GeBi3SbS7 in P3m1 by rev-vdW-DF2 -> hole mass (harmonic mean over directions) 0.430 m_e
orthorhombic Cu2CdZnF8 in Cccm by r²SCANh (remark: doubtful: it includes the strain energy of another functional's geometry) -> energy relative to the I422 order -2.530 meV/atom
Nb5CN4 in R-3m, at 10 GPa by DFT-PBEsol -> density of states within about 0.2 eV of the Fermi level 0.419 states/eV per atom
Zn3SeTe2 in I-4m2, +2.4% uniaxial strain along [001], other dimensions held by PBE0@PBE -> theoretical band gap 2.5 eV
2H-germanium by DFT-PBEsol (remark: without LO-TO splitting) -> top optical phonon 290 cm⁻¹ [experiment: highest zone-centre phonon = 299 cm⁻¹ (4-layer polytype, powder, Raman)]
orthorhombic calcium fluoride in Pnnm by r²SCAN+D4 -> volume 16 Å³ per atom [experiment: CaF2 (Fm-3m): volume = 13.59 Å³/atom (diffraction)]
LiInB2C2 in Imm2, on the lattice of LiAgB2C2 by DFT-PBEsol -> mean distance to the nearest neighbour 1.871 Å, mean distance from the In site to its 18 nearest neighbours 2.647 Å
monoclinic SiSn in Cm, -1% (001) biaxial strain by MACE-MPA-0+D3(BJ) (machine-learned potential) -> energy relative to the unstrained cell 1.453 meV/atom, mean in-plane stress, positive in tension -0.888 GPa
orthorhombic CuPd3 in Pmmm by PET-OMat-S (machine-learned potential) -> lowest optical phonon at the zone centre (negative if imaginary) 86.92 cm⁻¹
Al7GaN4P4 in Pm by DFT-PBEsol -> volume 15 Å³ per atom
InGaAl2O6 in Cm, +3% biaxial strain in the (010) plane by DFT-PBEsol -> mean electron mass 0.28 electron masses
rhombohedral BiKTe2 in R-3m, biaxially strained by +1.6% in the (0001) plane, cell otherwise fixed by DFT-PBE -> energy relative to the unstrained cell 3.556 meV/atom, mean in-plane stress, positive in tension 0.906 GPa
hexagonal NiCoMo2P2 in P-62m, P = 6 GPa by DFT-PBE -> change in volume -2.285 %
rhombohedral ZnMgO2 in R3m, -1.2% (0001) biaxial strain by DFT-PBEsol (remark: without LO-TO splitting) -> top optical phonon 552 cm⁻¹
monoclinic Mo4GdRb5O16 in P2/m by PBE+U -> theoretical gap between filled and empty bands at the mesh's k-points, which can be wider than the band gap (0 if under 0.1 eV) 4.09 eV
rhombohedral Al2AsSb in R3m, +0.75% (0001) biaxial strain by PET-OMat-S (machine-learned potential) (remark: without LO-TO splitting) -> top optical phonon 346 cm⁻¹
monoclinic Al3GaN4 in Cm, +2.4% (001) biaxial strain by DFT-PBEsol -> energy relative to the unstrained cell 13.84 meV/atom, mean in-plane stress, positive in tension 8.506 GPa
rock-salt CsF in Fm-3m by PBE0 -> theoretical smallest direct gap 8.245 eV
SiGe in Pmma, -1% biaxial strain in the (100) plane by DFT (LDA) -> lowest optical phonon at the zone centre (negative if imaginary) 97.50 cm⁻¹
cubic Cd3Na2Te4 in P-43m by PET-OMAD-S (machine-learned potential) (remark: without LO-TO splitting) -> top optical phonon 227 cm⁻¹
trigonal GaIn2Te2Se in P3m1, biaxially strained by -4.5% in the (0001) plane, cell otherwise fixed by DFT-PBEsol (remark: doubtful) -> energy relative to the unstrained cell 42.27 meV/atom
cubic Pt7Ag in Fm-3m by GFN1-xTB (tight binding) -> volume 17 Å³ per atom
cubic WTi in Pm-3m, biaxially strained by +1% in the (001) plane, cell otherwise fixed by PET-OMAD-S (machine-learned potential) -> energy relative to the unstrained cell 3.528 meV/atom, mean in-plane stress, positive in tension 3.555 GPa
orthorhombic TaTiO4 in Pmn2_1, keeping the TiVO4 lattice by DFT-PBE (remark: doubtful) -> density of states within about 0.4 eV of the Fermi level 0.415 states/eV per atom, spin polarisation near the Fermi level 19.68 %